DFT results

1. tetragonal HfSnSi₂O₈ [I4̄m2]: mBJ me* 0.52 m0
2. cubic Cs₂KLuCl₆ [Fm3̄m]: LDA theoretical minimum direct energy gap 5.161 eV
3. trigonal ordered In₀.₃₇₅Ga₀.₆₂₅Se₀.₆₂₅S₀.₃₇₅ [P3m1], +1.5% biaxial strain in the (0001) plane, other dimensions held: HSE06+D3(BJ) (remark: without LO-TO splitting) highest Γ-point phonon frequency 321 cm^-1
4. GeSiS2Se2 [C2]: r²SCAN reciprocal of the direction-averaged inverse hole effective mass 1.205 m0, VRH shear modulus G 16.89 GPa, modulus of elasticity (Hill average) 41.23 GPa, Poisson's ratio from the Hill-averaged bulk and shear moduli 0.221, polycrystalline longitudinal sound velocity 3.651 km/s
5. Sc3AlN [P63/mmc]: r²SCAN DOS within ~0.2 eV of EF 0.807 states/eV per atom
6. rhombohedral ordered Al₀.₂₅Sc₀.₂₅In₀.₅N [R3̄m]: GGA-PBEsol bulk modulus 204 GPa
7. orthorhombic ScZr₃N₄ [Cmmm]: PET-OMat-S (machine-learned potential) average volume per atom 12.0 Å3/atom
8. hexagonal TiAgZn [P6̄m2]: LDA theoretical band gap 0.00 eV
9. tetragonal TaTiSi₂As₂ [P4mm]: GGA-PBEsol (remark: without LO-TO splitting) highest Γ-point phonon frequency 428 cm^-1
10. MgTiCu4In2 [P4/mmm]: PET-OMat-S (machine-learned potential) VRH shear modulus G 34.70 GPa, modulus of elasticity (Hill average) 92.72 GPa, C11 171.0 GPa, C12 20.64 GPa, C13 89.03 GPa, C33 110.0 GPa
11. tetragonal Nb₃Mo₅ [P4mm]: GGA-PBEsol (remark: without LO-TO splitting) highest Γ-point phonon frequency 267 cm^-1
12. monoclinic TaWGe₂ [Pm]: GGA-PBEsol mean distance d_avg of the 12 nearest atoms from the Ge site 2.902 Å
13. tetragonal Mo₂Ir [I4/mmm]: r2SCAN+SOC heat of formation -0.12 eV atom⁻¹
14. monoclinic CuCdAlSe₃ [Cm]: r2SCAN+D3(BJ)-ATM me* 0.12 m0
15. Sr2IrRuFe2Pb4 [C222]: HSE (remark: doubtful) heat of formation 0.00 eV atom⁻¹
16. Ti5NbAl2C4 [P3m1]: GGA-PBEsol (remark: without LO-TO splitting) highest Γ-point phonon frequency 674 cm^-1
17. orthorhombic ordered In₀.₅Ga₀.₅As₀.₇₅Sb₀.₂₅ [Cmm2]: HSE average volume per atom 27.1 Å3/atom
18. monoclinic FrBrCl [C2/m]: r²SCAN cell parameter a 22.34 Å, b 4.917 Å, unit-cell parameter c 4.917 Å, volumetric mass density 4.265 g/cm^3, average nearest-neighbor distance 2.937 Å, conventional unit-cell parameter β 102.6 degrees
19. trigonal AlBP₂ [P3m1], at 3 GPa: GGA-PBEsol average volume per atom 15.4 Å3/atom
20. rocksalt cesium iodide: PET-OMAD-S (machine-learned potential) (remark: without LO-TO splitting) highest Γ-point phonon frequency 58 cm^-1 [lab value: CsI (Pm-3m): highest zone-centre phonon = 63.7 cm⁻¹ (give or take 1.7)]
21. cubic LaRu₂ [Fd3̄m], on the lattice of LaCo2: GGA-PBEsol theoretical band gap 0.00 eV [lab value: unstrained LaRu2 (Laves, Fd-3m): band gap = 0 eV (a metal, no gap)]
22. Ga2At3 [I41/amd], +1.5% biaxial strain in the (110) plane, other dimensions held: TPSS (remark: doubtful) DOS within ~0.2 eV of EF 0.149 states/eV per atom
23. cubic magnesium oxide [Fm3̄m], +1.6% uniaxial strain along [110], other dimensions held: r²SCAN strain energy 2.572 meV atom⁻¹, axial stress under uniaxial loading (tensile positive) 5.464 GPa
24. TaGa2Al3 [P-4m2]: PET-OMat-S (machine-learned potential) average volume per atom 17.2 Å3/atom